* InSbS [C2/m], Te substituting for S, 1 in 12: HSE06+D3(BJ) computed max. energy gap near EF 1.503 eV, computed HOMO-LUMO gap 1.503 eV
* potassium tantalum oxide [Cmmm, no. 65], neutral potassium monovacancy (VK), supercell size: 30 atoms: r2SCAN+D3(BJ) computed max. energy gap near EF 2.839 eV, computed HOMO-LUMO gap 0.000 eV [lab value: undoped KTaO3 (Pm-3m): band gap = 3.6 eV (powder, diffuse reflectance absorption spectroscopy)]
* Hf2TiSnS8 [P3m1], neutral Sn-on-S antisite (site 8 of 8), 36-atom cell: M08-HX (remark: doubtful: the moment doesn't fit the electron count, so bands are partly filled on this k-mesh) computed max. energy gap near EF 1.522 eV, computed HOMO-LUMO gap 0.000 eV, M_tot per cell 1 μB, largest on-site spin moment 0.122 μB
* Bi2OS2 [Cmc21], Pb substituting for Bi (3-fold site), 1 in 12: r2SCAN+rVV10 computed max. energy gap near EF 1.644 eV, computed HOMO-LUMO gap 0.000 eV [lab value: undoped Bi2OS2 (tetragonal layered, CeOBiS2 type, P4/nmm): band gap = 0.99 eV (powder, diffuse reflectance)]